GGA-PBEsol predicts that Co4N [Pm-3m] (+1% uniaxial strain along [111]) has an electronic DOS in a window of about ±0.2 eV centered on the Fermi energy of 1.324 states/eV per atom, a spin polarization P close to the Fermi level of -79.03 %, a maximum site-projected spin moment of 1.929 Bohr magnetons, an E_strained − E_unstrained of 0.740 meV/atom and a uniaxial normal stress (compression negative) of 2.370 GPa. As measured, Co4N (Pm-3m) has an ordered moment of 1.43 μB (film, for Co, 300 K, XMCD).

WC gives PtPd2In3 [P4/mmm, No. 123] an electronic DOS in a window of about ±0.2 eV centered on the Fermi energy of 0.385 states/eV per atom.

GGA-PBEsol gives B2PAs [Pmc21, No. 26] a volume per atom of 12.5 Å³ per atom.

rVV10 predicts that Ge4SnSSe4 [R3m, No. 160] has a computed E_g of 0.26 eV.

GGA-PBEsol gives Au2GeSb [R-3m] an electronic DOS in a window of about ±0.2 eV centered on the Fermi energy of 0.432 states/eV per atom, a ⟨v_F⟩ of 10.64 10⁵ m/s, a direction-averaged Drude plasma frequency of 8.937 eV, a Drude ħω_p (ab-plane component) of 9.168 eV, a Drude plasma frequency for light polarized along c of 8.455 eV and a product of resistivity and electron mean free path, averaged over directions of 7.811 10⁻¹⁶ Ω m².

PET-OMat-S (machine-learned potential) predicts that TiMo2CN2 [P3m1, No. 156] has an E_form of -0.65 eV per atom.

HISS predicts that In4Bi [P-3m1, No. 164] has a computed E_g of 0.00 eV.

GGA-PBEsol predicts that ScHfTi4 [P-6, No. 174] has an E_form of 0.04 eV per atom.

HSE predicts that MgHgS2 [P3m1, No. 156] (+1.5% [1-100] uniaxial strain) has a lowest zone-center optical phonon frequency (negative if imaginary) of 25.72 cm-1.

HSE predicts that Sc3CoAl3Ge2 [P-62m, No. 189] has an electronic DOS in a window of about ±0.2 eV centered on the Fermi energy of 0.224 states/eV per atom.

PET-MAD-S 1.6 (machine-learned potential) predicts that CaZnO2 [P-4m2, No. 115] (remark: without LO-TO splitting) has a maximum zone-center phonon frequency (no LO-TO splitting) of 494 cm-1.

r²SCAN gives Li3NbS3Te [R3m, No. 160] ((0001) plane strained biaxially by +2%) a lowest zone-center optical phonon frequency (negative if imaginary) of 59.46 cm-1, an average high-frequency dielectric constant of 3.330 and a directionally averaged long-wavelength refractive index of 1.825.

r2SCAN-L gives Nb6WPt [I4/mmm, No. 139] an electronic DOS in a window of about ±0.2 eV centered on the Fermi energy of 0.774 states/eV per atom.

PET-OMAD-S (machine-learned potential) gives B20 nickel monosilicide a Voigt–Reuss–Hill shear modulus of 40.57 GPa, a VRH Young's modulus of 113.3 GPa, an elastic stiffness constant C11 of 223.5 GPa, an elastic stiffness constant C12 of 161.5 GPa, an elastic stiffness constant C44 of 48.55 GPa and a ν_VRH of 0.396. Measurements on NiSi (Pnma) find a Young's modulus of 132 GPa (average in polycrystalline thin film).

HSE gives Na2SrSnI6 [R3, No. 146] a computed E_g of 3.72 eV.

GGA-PBEsol predicts that KGaSnSeS3 [P1] (on the lattice of KGaGeSeS3) (remark: without LO-TO splitting) has a maximum zone-center phonon frequency (no LO-TO splitting) of 360 cm-1.